DFT results

When Al2SeS2 (Cc, monoclinic) is calculated with r2SCAN+rVV10, the volume is 22.4 Å³/atom. We ran DFT (r2SCAN) on Ba2(O2)F2 (C2/m, monoclinic) and found that its volume is 18.0 Å³/atom. We ran DFT (r2SCAN) on Hf5Ga3 (I4/mcm) and found that its volume is 19.5 Å³/atom. In the lab, Hf5Ga3 (P63/mcm) shows a volume of 19.48 Å³/atom (diffraction). We ran DFT (r2SCAN) on Th2PdSi3 (Fmmm) and found that its volume is 20.9 Å³/atom. We ran r2SCAN+rVV10 on Cd3AsI3 (Pnma) and found that its bulk modulus is 22 GPa. When AgIn3Sb2Te2 (P-4m2, tetragonal) is calculated with hybrid DFT (HSE06), the calculated band gap is 0.39 eV. When RbBr4 (P1, triclinic) is calculated with r2SCAN+rVV10, the shear modulus is 4 GPa and the Young's modulus is 11 GPa. We ran derived from DFT (r2SCAN) on SrP (P-62m, hexagonal) and found that its band gap of the r2SCAN run from which G0W0 starts is 0.77 eV.